First-principles data

CuAu-ordered GaAlAs2 in P-4m2 / PBE+D3 / atomic volume 23.2 Å3/atom
RhCuAl2 in P4/mmm / r2SCAN / atomic volume 13.1 Å3/atom
C15 yttrium dialuminide / PBEsol / atomic volume 19.8 Å3/atom
YGaN2 in P3m1, (0001) biaxial strain, ε = -1% / SevenNet-l3i5 (machine-learned potential) / atomic volume 15.0 Å3/atom
brucite MgH2O2 in P-3m1 / PBE+rVV10L / atomic volume 8.1 Å3/atom; vs experiment: volume 8.15 Å³/atom (diffraction)
TiWC in I-4m2 / PBE / atomic volume 13.0 Å3/atom
VFeBi in F-43m / rSCAN / atomic volume 17.1 Å3/atom
famatinite Cu3SbS4 in I-42m / r2SCAN / atomic volume 19.4 Å3/atom; vs experiment: volume 19.55 Å³/atom (diffraction)
TiSiC2 in P-4m2 / AM05 / atomic volume 11.7 Å3/atom
Heusler TiPd2Sn in Fm-3m / r2SCAN / atomic volume 16.6 Å3/atom
cubic caesium potassium antimonide, under 4.5 GPa / PBEsol / atomic volume 32.0 Å3/atom
hexagonal molybdenum monophosphide, -0.8% uniaxial strain parallel to [0001] / AM05 / atomic volume 14.0 Å3/atom; vs experiment: unstrained MoP (P-6m2): volume 14.35 Å³/atom (diffraction)
NiCl in Fm-3m / SevenNet-0 (machine-learned potential) / atomic volume 15.2 Å3/atom
LaAuSn in P63mc / r2SCAN / atomic volume 26.4 Å3/atom
alpha-lanthanum carbide, +1% uniaxial strain parallel to [110] / PBEsol / atomic volume 16.6 Å3/atom; vs experiment: unstrained LaC2 (I4/mmm): volume 16.95 Å³/atom (diffraction)
C15 CaIr2 / LDA / atomic volume 17.1 Å3/atom
rutile magnesium difluoride / LAK / atomic volume 10.7 Å3/atom; vs experiment: volume 10.73 Å³/atom (diffraction)
Ga2NP in R3m / PBE / atomic volume 16.5 Å3/atom
cubic strontium dichloride, (001) biaxial strain, ε = +2% / PBEsol / atomic volume 28.2 Å3/atom; vs experiment: unstrained SrCl2 (Fm-3m): volume 28.23 Å³/atom (diffraction)
NaNSiO in R3m / MACE-MPA-0 (machine-learned potential) / atomic volume 17.6 Å3/atom
B1 lanthanum monoarsenide / PBEsol / atomic volume 28.5 Å3/atom; vs experiment: volume 29.09 Å³/atom (diffraction)
alpha-tungsten monocarbide, -1.2% uniaxial strain parallel to [0001] / PBE / atomic volume 10.4 Å3/atom; vs experiment: unstrained WC (P-6m2): volume 10.38 Å³/atom (diffraction)
ordered Ge0.75Si0.25 in P-4m2, (001) biaxial strain, ε = +1.5% / PBEsol / atomic volume 22.4 Å3/atom
cubic barium difluoride / PBE+D3(BJ) / atomic volume 20.2 Å3/atom; vs experiment: volume 19.86 Å³/atom (diffraction)